Calculations on tetragonal Sr2CaMgO4 [I-4m2, #119] with r2SCAN yield an orientationally averaged electronic relative permittivity ε_r,∞ of 3.504, a static refractive index n(0) averaged over directions of 1.872 and a signed birefringence (n_ε − n_ω) of -0.021.
With r²SCAN+D3(BJ)-ATM, we obtain for RaCaSeTe [R3m] an orientationally averaged electronic relative permittivity ε_r,∞ of 5.323, a static refractive index n(0) averaged over directions of 2.307 and a signed birefringence (n_ε − n_ω) of 0.027.
Calculations on monoclinic CuAgGe2N2O2 [Pm, #6] with r²SCAN+D3(BJ)-ATM yield an orientationally averaged electronic relative permittivity ε_r,∞ of 5.110 and a static refractive index n(0) averaged over directions of 2.261.
Calculations on rhombohedral SrZrO3 [R-3, #148] with r2SCAN yield an orientationally averaged electronic relative permittivity ε_r,∞ of 3.745, a static refractive index n(0) averaged over directions of 1.935 and a signed birefringence (n_ε − n_ω) of -0.114.
With PBEsol, we obtain for Ti2SnO6 [P-31m] an orientationally averaged electronic relative permittivity ε_r,∞ of 6.307 and a static refractive index n(0) averaged over directions of 2.511.
Calculations on Ba2TiOS3 [Immm] (on the lattice of Ba2HfOS3) with PBEsol (remark: doubtful) yield an orientationally averaged electronic relative permittivity ε_r,∞ of 8.252 and a static refractive index n(0) averaged over directions of 2.873.
With r2SCAN, we obtain for rhombohedral BaTiO3 [R-3, #148] an orientationally averaged electronic relative permittivity ε_r,∞ of 4.523, a static refractive index n(0) averaged over directions of 2.127 and a signed birefringence (n_ε − n_ω) of -0.146. Experiment gives BaTiO3 (perovskite) a refractive index of 2.4 (single crystal, n0). Experiment gives BaTiO3 (tetragonal perovskite, P4mm) an electronic permittivity of 5.3 (single crystal, ellipsometry). Experiment gives BaTiO3 (tetragonal, P4mm) a size of the birefringence of 0.055 (single crystal, at 589 nm, 298 K).
Calculations on rhombohedral In3AlP3As [R3m, #160] with PBEsol (remark: doubtful) yield an orientationally averaged electronic relative permittivity ε_r,∞ of 10.97, a lattice thermal conductivity (κ_xx + κ_yy + κ_zz)/3 at room temperature of 21.80 W/mK, a 300 K lattice thermal conductivity (LTC) transverse to the c axis of 20.49 W/mK, a c-axis lattice thermal conductivity at room temperature of 24.41 W/mK, a mean phonon thermal conductivity κ_ph at room temperature, excluding phonon-isotope scattering of 21.87 W/mK and a static refractive index n(0) averaged over directions of 3.313.
Calculations on tetragonal RbScF2Cl2 [P4/mmm, #123] with r²SCAN+D3(BJ) yield an orientationally averaged electronic relative permittivity ε_r,∞ of 2.563, a static refractive index n(0) averaged over directions of 1.601 and a signed birefringence (n_ε − n_ω) of 0.126.
With r2SCAN, we obtain for monoclinic AlGa2P2Sb [Cm, #8] ((100) plane strained biaxially by -1%) (remark: doubtful) an orientationally averaged electronic relative permittivity ε_r,∞ of 10.12 and a static refractive index n(0) averaged over directions of 3.181.
With r²SCAN+D4, we obtain for Mg2PN3 [Cmc21] an orientationally averaged electronic relative permittivity ε_r,∞ of 3.970 and a static refractive index n(0) averaged over directions of 1.992.
With PBEsol, we obtain for monoclinic Mg2Si2PSb3 [C2, #5] (remark: doubtful) an orientationally averaged electronic relative permittivity ε_r,∞ of 12.58 and a static refractive index n(0) averaged over directions of 3.547.
With r2SCAN, we obtain for LiCl [P63/mmc] an orientationally averaged electronic relative permittivity ε_r,∞ of 2.483, a static refractive index n(0) averaged over directions of 1.576 and a signed birefringence (n_ε − n_ω) of 0.049. In the lab, LiCl (Fm-3m) shows an electronic permittivity of 2.75 (optical). In the lab, LiCl (NaCl type, Fm-3m) shows a refractive index of 1.662 (at 589 nm, 291 K).
With r²SCAN+D3(BJ)-ATM, we obtain for tetragonal LiCd2AlO4 [I-42m, #121] (at the lattice parameters of LiZn2AlO4) an orientationally averaged electronic relative permittivity ε_r,∞ of 3.755, a static refractive index n(0) averaged over directions of 1.938 and a signed birefringence (n_ε − n_ω) of 0.032.
With PBEsol, we obtain for monoclinic Sr2LaNbO6 [C2/m, #12] an orientationally averaged electronic relative permittivity ε_r,∞ of 4.716 and a static refractive index n(0) averaged over directions of 2.172.
Calculations on monoclinic Mg2Zn3S2SeTe2 [Cm, #8] with r2SCAN yield an orientationally averaged electronic relative permittivity ε_r,∞ of 5.713 and a static refractive index n(0) averaged over directions of 2.390.
With r2SCAN, we obtain for monoclinic Cs3RbPd2Te4 [C2, #5] (at 1 gigapascals) (remark: doubtful) an orientationally averaged electronic relative permittivity ε_r,∞ of 6.624 and a static refractive index n(0) averaged over directions of 2.574.
Calculations on zincblende BeS [F-43m, #216] with PBEsol yield an orientationally averaged electronic relative permittivity ε_r,∞ of 5.393, a static refractive index n(0) averaged over directions of 2.322 and a signed birefringence (n_ε − n_ω) of 0.000.
Calculations on tetragonal Rb2Po [I4/mmm, #139] with PBEsol yield an orientationally averaged electronic relative permittivity ε_r,∞ of 3.874 and a static refractive index n(0) averaged over directions of 1.968.
Calculations on Cd4SrO5 [I4/m] with SOGGA (remark: doubtful) yield an orientationally averaged electronic relative permittivity ε_r,∞ of 6.524 and a static refractive index n(0) averaged over directions of 2.554.
Calculations on trigonal Li2BaSrAs2 [P-3m1, #164] with N12 (remark: doubtful) yield an orientationally averaged electronic relative permittivity ε_r,∞ of 11.04 and a static refractive index n(0) averaged over directions of 3.322.
Calculations on Rb2NbSeBrCl4 [I4mm] with r2SCAN yield an orientationally averaged electronic relative permittivity ε_r,∞ of 3.415 and a static refractive index n(0) averaged over directions of 1.848.
Calculations on rhombohedral CaHOF [R3m, #160] with r2SCAN yield an orientationally averaged electronic relative permittivity ε_r,∞ of 2.174, a static refractive index n(0) averaged over directions of 1.474 and a signed birefringence (n_ε − n_ω) of -0.055.
With r2SCAN, we obtain for monoclinic Rb4HFBr2 [P2/m, #10] an orientationally averaged electronic relative permittivity ε_r,∞ of 2.432 and a static refractive index n(0) averaged over directions of 1.559.